First-principles data

In5Ga3Te4Se4 in Cm, No. 8, nanosheet, number of layers: 2 / HSE12s / calculated energy band gap: 1.3 eV
YWN3 in Ama2, No. 40 / HSEsol / calculated energy band gap: 2.5 eV
Ta5Mo4 in I4/mmm, No. 139, (101) face, 12.1 Å thick layer / DFT-PBEsol / calculated energy band gap: 0.0 eV
Al2S3 in C2/m / hybrid DFT (HSE06) / calculated energy band gap: 2.7 eV; vs measured: Al2S3 (α, P61): band gap = 4.1 eV (300 K)
TiPt3, (100) film, about 8 Å thick, with Pd for the outermost Pt / DFT-PBEsol / calculated energy band gap: 0.0 eV
Cu5Zn6 in Immm, (001) surface, 11.3 Å film / HSE12s / calculated energy band gap: 0.0 eV
MnAsSe in P2_1/c, No. 14 / HISS / calculated energy band gap: 0.0 eV
BaZn2Sb2 in P4/nmm, No. 129, (100) face, 5.0 Å thick layer / DFT (LDA) / calculated energy band gap: 0.0 eV
TiIr2RhAl4 in R-3m / hybrid DFT (HSE06) (remark: not the ground state) / calculated energy band gap: 0.0 eV
BaGa3Al in I4mm, (100) surface, 11.4 Å film / DFT (r2SCAN) / calculated energy band gap: 0.0 eV
SrCo2Ga2 in P4/nmm, No. 129, (100) face, 4.2 Å thick layer / hybrid DFT (HSE06) / calculated energy band gap: 0.0 eV
Ba5SSe4 in Immm, No. 71, (100) face, 6.9 Å thick layer / HISS / calculated energy band gap: 2.2 eV
ZrFe4Si2 in P4_2/mnm, No. 136 / PBEsol+DMFT / calculated energy band gap: 0.0 eV
Ta5Rh in Cmmm, No. 65, (010) face, 20.3 Å thick layer / MS-PBEl / calculated energy band gap: 0.0 eV
Ca2VO4, (010)-cut slab, slab thickness of about 14 Å, surface indexed in the ordered cell / HSE12s / calculated energy band gap: 4.1 eV
HfZr4CN4 in Imm2, No. 44, (010) face, 9.1 Å thick layer / hybrid DFT (HSE06) / calculated energy band gap: 0.0 eV
ZrTaN3 in Pnma, No. 62 / HISS+SOC / calculated energy band gap: 0.8 eV
Ag7Cu in Cmmm, (100) surface, 11.7 Å film / DFT (r2SCAN) / calculated energy band gap: 0.0 eV
CdZn3S2Se2 in Cm, (010) surface, 7.9 Å film / hybrid DFT (HSE06) / calculated energy band gap: 3.0 eV
Sc2V2O7 in C2/m, No. 12, (010) face, 13.3 Å thick layer / DFT-PBEsol (remark: doubtful: the cells may differ in a second way, such as a distortion that only some of them made, so their differences needn't come from the stated change) / calculated energy band gap: 0.0 eV
RbAgC2 in P4/mmm, No. 123 / HISS / calculated energy band gap: 4.0 eV
MgZrSb in I4/mmm, No. 139, (001) face, 14.7 Å thick layer / hybrid DFT (HSE06) / calculated energy band gap: 0.0 eV
Sr2Ag2In in C2/c, No. 15 / hybrid DFT (HSE06) / calculated energy band gap: 0.0 eV
Ba2UMnS5O in I4mm, No. 107 / DFT (r2SCAN) / calculated energy band gap: 0.6 eV
Ba2NiF6 in P-3m1, (0001) surface, 9.0 Å film / SOGGA / calculated energy band gap: 1.7 eV
Mo3MnAl2C2 in P3m1 / HISS / calculated energy band gap: 0.0 eV
Ca6ZnGa in I4/mmm, No. 139, (100) face, 10.5 Å thick layer / DFT (r2SCAN) / calculated energy band gap: 0.0 eV
Sc5Ag4In in P4/mmm, (110) surface, 4.8 Å film / hybrid DFT (HSE06) / calculated energy band gap: 0.0 eV
Y2ScInN4 in Pmm2, No. 25, (100) face, 11.9 Å thick layer / HSEsol / calculated energy band gap: 2.0 eV
Zn4SSe2Te in Amm2, No. 38 / DFT-PBEsol / calculated energy band gap: 0.6 eV
delafossite silver aluminate in R-3m, No. 166, (10-10) face, 5.0 Å thick layer / AM05 / calculated energy band gap: 0.0 eV; vs measured: bulk AgAlO2 (R-3m): optical gap = 3.6 eV (powder, diffuse reflectance)
ScHfRhCo in F-43m, No. 216, (110) face, 6.7 Å thick layer / HISS / calculated energy band gap: 0.0 eV